β-Pd$_3$Mg (Pm-3m), (111) surface, 9.0 Å thick layer by WC (remark: doubtful: it includes the strain energy of another functional's geometry) → surface energy γ 1.44 J m⁻²
monoclinic Pb2SeSO6 (Pm) by GGA-PBEsol → hole eff. mass (directional harmonic avg.) 1.871 m_e, isotropic shear modulus μ (Hill approximation) 20.02 GPa, aggregate Young's modulus Y (VRH) 53.60 GPa, highest Γ-point phonon frequency of the simulation cell 897.6 cm-1, energy relative to the composition-weighted average of PbSO$_3$ and PbSeO$_3$ in their P21/m forms -0.001 meV/atom
β1-AlCu$_3$, (110) surface, 6.2 Å thick layer by r²SCAN → WF 4.74 eV
TiZrN$_2$ (R-3m), (10-10) surface, 4.5 Å thick layer by GGA-PBE → surface energy γ 2.54 J m⁻²
orthorhombic GeS (Pnma), 2D sheet, thickness of 3 layers by rVV10 → EA 3.61 eV; vs experimental value: GeS (Pnma): electron affinity 4.11 eV (photoemission ionisation energy minus band gap)
ZrHf$_2$Se$_3$Te$_3$ (Cm), As$_\text{Te}$ (next to 3 Hf), doped with 16.7% arsenic by r2SCAN+rVV10 → electronic DOS in a window of about ±0.4 eV centered on the Fermi energy 0.203 states/eV per atom
MoTaS$_3$Te (P3m1) by r2SCAN+D3(BJ) → lattice parameter a 3.336 Å, unit cell dimension c 12.62 Å
Mo$_2$Hf (Fd-3m), neutral V$_\text{Hf}$, Hf-rich case, periodic cell with 24 atoms by SevenNet-l3i5 (machine-learned potential) → formation energy 3.69 eV
Li2NbBiO6 (R-3) by GGA-PBE → hole eff. mass (directional harmonic avg.) 2.230 m_e, isotropic shear modulus μ (Hill approximation) 74.20 GPa, aggregate Young's modulus Y (VRH) 184.2 GPa, c$_{11}$ 217.2 GPa, c$_{12}$ 53.14 GPa
A15 IrNb$_3$, neutral C$_\text{i}$, 32-site supercell by GGA-PBEsol → electronic DOS in a window of about ±0.4 eV centered on the Fermi energy 0.778 states/eV per atom
KMo3Se3 (P63/m), neutral K vacancy, 28-atom cell, from the pure elements by GGA-PBEsol (remark: doubtful) → formation energy 1.58 eV
ZrHfSi$_2$, (100) surface slab, about 11 Å thick, orientation given in the ordered crystal's axes, with scandium in place of the outermost zirconium by r²SCAN → electronic DOS in a window of about ±0.2 eV centered on the Fermi energy 0.410 states/eV per atom
Zr$_3$HfO$_8$ (I-42m), neutral V$_\text{Zr}$ (8-fold site), 24-site supercell, all Δμ = 0 relative to the elemental phases by DFT-LDA (remark: doubtful: it includes the strain energy of another functional's geometry) → formation energy 17.76 eV
Sc4PdPt3Sb4 (P-43m) by r²SCAN → formation energy -1.27 eV per atom
In$_2$TeSe (Cm), 2D sheet, thickness of 2 layers by r2SCAN+rVV10 (remark: doubtful) → EA 4.33 eV
MoTe$_4$Br (P-1), Cl$_\text{Te}$ (site 3 of 4), 1/16 substitution by vdW-DF2 → highest spin magnetic moment among all atomic sites 0.483 μ_B
Sn$_2$ZnMgO$_6$ (R3) by rigid-ion Morse (force field) → c$_{44}$ 47.26 GPa, ν$_H$ 0.311, aggregate compressional wave velocity V$_P$ 6.160 km s⁻¹, isotropic aggregate V$_S$ 3.223 km s⁻¹, θ$_D$ from the mean sound velocity 477.8 K
ZrO$_2$ (P4$_2$/nmc), Sc$_\text{Zr}$, 1/8 substitution by r²SCAN → net spin magnetic moment per cell 1 μ_B, highest spin magnetic moment among all atomic sites 0.079 μ_B
MgCdZn4O6 (P3m1), neutral Zn vacancy (site 1 of 4), 36-atom cell, from the pure elements by PET-OMat-S (machine-learned potential) → formation energy 5.06 eV
A15 Mo3Ga (Pm-3n), neutral Mo-on-Ga antisite, 32-atom cell, Ga-rich by LAK (remark: doubtful: it includes the strain energy of another functional's geometry) → formation energy 2.05 eV
Ag$_3$CsS$_2$ (C2/m), (100) surface, 21.9 Å thick layer by r²SCAN → ionization potential 4.14 eV
GaAlNaKTe$_4$ (I222) by rev-vdW-DF2 → hole eff. mass (directional harmonic avg.) 0.543 m_e, energy relative to the composition-weighted average of KNaAl$_2$Te$_4$ and KNaGa$_2$Te$_4$ in their I422 forms 1.049 meV/atom
HgCd$_2$STe$_2$ (P3m1), Bi$_\text{Te}$ (next to 1 Cd and 3 Hg), 1/8 substitution by DFT-LDA (remark: doubtful: it includes the strain energy of another functional's geometry) → substitution energy 1.21 eV
NaBiS2 (R-3m), (11-20) surface, 6.0 Å film by GGA-PBE → calculated band gap 0.52 eV; vs experimental value: NaBiS2 (alloy, Fm-3m): band gap 1.4 eV (nanostructure, optical absorption)
HfWN2 (P-6m2), Cr substituting for W, 1 in 9 by PET-OMat-S (machine-learned potential) → substitution energy 0.15 eV
Th$_3$Na (Pm-3m) by r²SCAN (remark: doubtful) → Fermi-surface average of v$_F$ 3.659 10⁵ m/s
ZnMgO$_2$ (P3m1), (11-20) surface, 9.8 Å thick layer by r2SCAN+rVV10 (remark: doubtful: it includes the strain energy of another functional's geometry) → surface energy γ 1.51 J m⁻²
BiSbTe$_3$ (R3m), 2D sheet, thickness of 3 layers by optB86b-vdW (remark: doubtful) → EA 4.59 eV
AlGaO$_3$ (R32) by GGA-PBE → average electronic part of the relative permittivity 3.810, long-wavelength index of refraction (isotropic average) 1.952, signed birefringence (n$_ε$ − n$_ω$) -0.026
Cd$_2$SrAs$_2$ (P-3m1), La$_\text{Sr}$, 1/6 substitution by r²SCAN → lattice parameter a 4.517 Å, unit cell dimension c 7.349 Å, mean distance between the dopant and its 6 nearest neighbours 3.138 Å, relative change in volume per atom 0.105 %
Zn$_4$SiGe$_3$N$_8$ (P1) by GLLB-SC → hole eff. mass (directional harmonic avg.) 0.591 m_e
wurtzite AlP (P6$_3$mc) by DFT-LDA → formation energy -0.60 eV per atom; vs experimental value: AlP (F-43m): formation enthalpy -166.5 kJ/mol (single crystal, 298 K)